At the DFT-r2SCAN level, PdCu3Au4 (P4/mmm) shows a total magnetic moment per atom of 0.00 Bohr magnetons per atom.
According to DFT-r2SCAN, the (0001) surface of ilmenite FeTiO3 (R-3) has a surface energy of 0.70 J/m².
According to r²SCAN+rVV10, a neutral Se-site vacancy in yttrium bismuth selenide Y$_{4}$BiSe$_{2}$ (#63) (Se-rich) has a formation energy of 4.53 eV.
According to the study of a defect in HSE06 (with r²SCAN's lattice and size correction), Zr substituting for Sm in rhombohedral SmOF (remark: 4f levels left out) has a HSE06 acceptor ionisation energy of the defect, measured from the top of the valence band of 5.58 eV, a HSE06 depth of the defect's deepest level from the nearer band edge of 0.85 eV and a dopant donor level below the CBM (HSE06) of 0.85 eV.
According to the study of adsorption in HSE06+D4 (starting from r²SCAN+rVV10's structures), a PtSbI(001) slab (#59) (slab: large) has an energy of adsorption of CO from the D4-corrected HSE06 hybrid functional of -0.16 eV.
At the band alignment in G0W0 (on r²SCAN's bands) level, the (010) surface of AgZnGaTe3 (Cm) shows an EA (G0W0, most stable surface) of 4.45 eV.
According to r²SCAN+rVV10, LuNiO3 (Pnma) has a total magnetic moment per atom of 0.20 Bohr magnetons per atom.
According to HSE06 with spin-orbit coupling, RbBa$_{4}$Sb$_{3}$O (#140) has a calculated energy gap of 1.51 eV.
At the DFT-r2SCAN level, the strontium gallium phosphide Sr$_{3}$GaP$_{3}$ (#64) shows a formation energy of -1.19 eV/atom.
At the r²SCAN+U level, CrZrSbO$_{6}$ (#102) shows a largest atom-resolved magnetic moment of 2.46 μB, a magnetization of 0.00 T and an energy gain of the FM state over the most stable alternative spin configuration of -2 meV per magnetic atom.
At the RPA, on RPBE's structures level, the (100) surface of SrZnSb2 (Pnma) shows an OH adsorption energy (RPA) of -2.24 eV.
According to r²SCAN+rVV10, the manganese chromium sulfide MnCr$_{2}$S$_{4}$ (#12) has a cell volume per atom of 17.1 Å3/atom. In experiments on MnCr2S4 (Fd-3m), the volume is 18.45 Å³/atom (diffraction).
According to DFT-PBEsol, NbFeBe intermetallic (#74) has a largest atom-resolved magnetic moment of 1.10 μB, a magnetization of 0.00 T, an absolute DOS spin polarization at E$_{F}$ of 0.00 % and an energy gain of the FM state over the most stable alternative spin configuration of -5 meV per magnetic atom.
According to DFT-r2SCAN, AgSbTe (Pnma) has a cell volume per atom of 33.3 Å3/atom.
At the r²SCAN+rVV10 level, KLi$_{2}$PS$_{4}$ (#121) shows a cell volume per atom of 21.0 Å3/atom.
According to DFT-r2SCAN, the scandium iron carbide ScFeC$_{2}$ (#129) (no spin) has a formation energy of -0.20 eV/atom.